ZrGeO4 in Cmmm, -0.75% biaxial strain in the (010) plane by rigid-ion Morse (force field) => cell volume per atom 11 Å^3/atom; vs experimental value: unstrained ZrGeO4 (I41/a): volume 10.41 Å³/atom (diffraction)
InSc2YN4 in P4mm, tetragonal by PBEsol => cell volume per atom 12 Å^3/atom
rhombohedral elemental antimony, (10-10) biaxial strain, ε = +3% by HSE12s => cell volume per atom 32 Å^3/atom; vs experimental value: unstrained Sb (R-3m): volume 30.21 Å³/atom (299 K, diffraction)
Pd3W in I4/mmm, tetragonal, at a pressure of 5 GPa by EAM (force field) => cell volume per atom 15 Å^3/atom
ZnLi2GeTe4 in I-4, tetragonal by PET-OMat-S (machine-learned potential) => cell volume per atom 31 Å^3/atom
Mg2CuInSe4 in Cm by optB88-vdW => cell volume per atom 27 Å^3/atom
SnMgLi2Te4 in P2/m, monoclinic by r²SCAN => cell volume per atom 27 Å^3/atom
CdMgSTe in P3m1, trigonal by PBEsol+D3(BJ) => cell volume per atom 28 Å^3/atom
W2VHf in Cmmm, orthorhombic by MACE-MPA-0 (machine-learned potential) => cell volume per atom 17 Å^3/atom
Ga2InBAs4 in Pmm2, orthorhombic by r²SCAN => cell volume per atom 22 Å^3/atom
Zn2KBS3Cl2 in R32, rhombohedral by PBEsol => cell volume per atom 24 Å^3/atom
AlPtCuTi in F-43m, cubic by PET-OMat-S (machine-learned potential) => cell volume per atom 15 Å^3/atom
InZnAgS3 in Cm, monoclinic by SevenNet-0+D3(BJ) (machine-learned potential) => cell volume per atom 23 Å^3/atom
CuNiTiSi2 in I-4m2, tetragonal by HISS => cell volume per atom 13 Å^3/atom
L21 GaFe2Ti by r²SCAN => cell volume per atom 12 Å^3/atom; vs experimental value: volume 12.54 Å³/atom (diffraction)
AgZrHfMg in P4mm, tetragonal by r2SCAN+SOC => cell volume per atom 21 Å^3/atom
Sn2TeSe6 in C2/m, monoclinic by r2SCAN+rVV10 => cell volume per atom 27 Å^3/atom
SiGe4C in P3m1, +2.25% uniaxial strain along [1-100] by HSE06 => cell volume per atom 19 Å^3/atom
brownmillerite In2Sr2O5 in Ima2, orthorhombic, (100) biaxial strain, ε = +2.4% by PBEsol => cell volume per atom 16 Å^3/atom; vs experimental value: unstrained In2Sr2O5 (Ima2): volume 15.46 Å³/atom (diffraction)
AlZr6O in R-3, rhombohedral by MACE-MPA-0 (machine-learned potential) => cell volume per atom 20 Å^3/atom
FrICl2 in R-3m by r2SCAN+D4 => cell volume per atom 37 Å^3/atom
SnSi2Ge3 in P3m1, trigonal, (0001) biaxial strain, ε = -0.5% by MS0 => cell volume per atom 23 Å^3/atom
Ni2CuAl5 in Pm by PBEsol => cell volume per atom 13 Å^3/atom
cubic BaSnO3 in Pm-3m by PBEsol => cell volume per atom 14 Å^3/atom; vs experimental value: volume 13.87 Å³/atom (diffraction)
rhombohedral potassium niobium oxide in R3m, rhombohedral by MACE-MPA-0 (machine-learned potential) => cell volume per atom 14 Å^3/atom; vs experimental value: KNbO3 (P4mm): volume 12.98 Å³/atom (diffraction)
ordered Si0.5Sn0.5 in Pmma, orthorhombic, at a pressure of 8 GPa by vdW-DF2 => cell volume per atom 26 Å^3/atom
AgAuMgBa in R3m, rhombohedral by PBEsol => cell volume per atom 27 Å^3/atom
CoSnGe in F-43m by LAK => cell volume per atom 18 Å^3/atom
NiPd2Sc3 in P4/mmm, tetragonal, uniaxial strain ∥ [110]: -1% by r²SCAN => cell volume per atom 17 Å^3/atom
AlGaScN3 in I4mm, tetragonal, uniaxial strain ∥ [001]: -1.6% by vdW-DF-C09 => cell volume per atom 10 Å^3/atom
ZnPt3V2 in P4/mmm, tetragonal by r2SCAN+rVV10 => cell volume per atom 14 Å^3/atom
ZrWSn2S8 in C2/m by HSE06 => cell volume per atom 24 Å^3/atom